When Cu_Ni in IrNiAs [P4/nmm] (with 12.5% copper) is calculated with PBEsol (remark: doubtful: the average over energy may be far from the value at the Fermi level itself, and can even change the other way), the electronic density of states near the Fermi level (within about 0.4 eV) is 0.283 states/eV per atom.
We ran PBE+D3(BJ) on a sheet of ordered Sn₀.₅Ge₀.₅Bi₂Te₄ [Cm] (1L) and found that its cleaving energy is 0.48 J/m2.
We ran PBEsol on Ca2Sn2SiGeO10 [C2] and found that its crystal density is 4.771 g/cm³, its mean NN distance is 1.839 Å, its cell length a is 6.743 Å, its lattice parameter b is 9.014 Å, its cell parameter along the c axis is 7.221 Å and its ∠(a, c) of the conventional cell is 113.5 °.
When KTiO3 [Pmm2] is calculated with PBEsol, the cell length a is 3.634 Å, the lattice parameter b is 3.634 Å and the cell parameter along the c axis is 5.581 Å.
We ran PBEsol on a (110) film of TiN (about 9 Å thick, with Ta for the outermost Ti) and found that its electronic density of states near the Fermi level (within about 0.2 eV) is 0.525 states/eV per atom and its maximum atom-resolved spin moment is 0.000 μB.
When C_N (site 1 of 2) in β-Si₃N₄ (1-in-16 replacement) is calculated with SCAN, the calculated largest Eg near the Fermi energy is 2.559 eV and the calculated energy separation between the highest filled and lowest empty states is 1.194 eV. Experimentally, undoped Si3N4 (γ, spinel, Fd-3m) has a band gap of 5.05 eV.
We ran PET-MAD-S 1.6 (machine-learned potential) on a (111)-oriented surface of fluorite-type CoSi₂ (12.3-Å-thick slab) and found that its surface energy is 1.50 J/m2.
We ran PBEsol on SnSb [I-4m2] and found that its ΔEf is 0.00 eV atom⁻¹.
We ran revPBE on a (100) film of GaAlO₃ (with a thickness of about 12 Å, orientation given in the ordered crystal's own axes) and found that its E_vac − E_VBM is 6.69 eV.
When a sheet of Sc₃Sb₃Se₂STe₆ is calculated with RPBE, the calculated Eg is 0.87 eV.
When a (001)-oriented surface of KSbS₂ [C2/c] (5.9-Å-thick slab) is calculated with PET-MAD-S 1.6 (machine-learned potential), the surface energy is 0.16 J/m2.
We ran r2SCAN on a (010)-oriented surface of B27 TiSi (9.1-Å-thick slab) and found that its surface energy is 2.00 J/m2.
When a sheet of HfSTe [P3m1] (1L) is calculated with rVV10, the work function is 4.82 eV.
We ran r2SCAN on VSnO₄ [Cmmm] and found that its maximum atom-resolved spin moment is 1.025 μB.
We ran PBE on ordered Hf₀.₂₅Zr₀.₂₅Ti₀.₅O₂ [C222] and found that its calculated Eg is 2.21 eV.
We ran PBEsol on ordered GaSbSe₀.₅S₀.₅Te₂ [Imm2] and found that its ΔEf is -0.10 eV atom⁻¹.
We ran LDA on CoCl2 [P-3m1] and found that its maximum atom-resolved spin moment is 2.401 μB. In the lab, CoCl2 (R-3m) shows an ordered moment of 3 μB (for Co, by neutron diffraction).
When the (100) surface of NaAg4Br5 [C2/m] (17.9 Å film) is calculated with LDA, the E_vac − E_VBM is 6.18 eV.
When Br_Se (next to 3 W) in TaWS₂Se₂ [P3m1] (1-in-8 replacement) is calculated with r2SCAN (remark: doubtful: it includes the strain energy of another functional's geometry), the ΔE_sub is 1.04 eV.
We ran PBEsol on the (110) surface of L10 FeNi [P4/mmm] (5.2 Å film) and found that its mean NN distance is 2.444 Å, its separation of the film's two opposite outermost atomic planes is 3.469 Å and its shortest nearest-neighbor distance is 2.432 Å.
When Nᵢ[0] in WV₆N₇ [R-3] (pure-element reservoirs, 28-atom supercell) is calculated with PBEsol, the defect formation enthalpy ΔHf is 4.06 eV.
When a (010)-oriented surface of TaNbO₅ [P2₁/m] (9.6-Å-thick slab) is calculated with PBEsol, the mean NN distance is 1.884 Å, the separation of the film's two opposite outermost atomic planes is 8.600 Å and the shortest nearest-neighbor distance is 1.787 Å.
We ran PBEsol on a (110)-oriented surface of CsCl-type KCl (13.2-Å-thick slab) and found that its EA is 1.18 eV. As measured, KCl (Fm-3m) has an electron affinity of 0.413 eV.
We ran LDA on a (110) film of TaB (slab thickness of about 11 Å) and found that its electronic density of states near the Fermi level (within about 0.2 eV) is 0.542 states/eV per atom.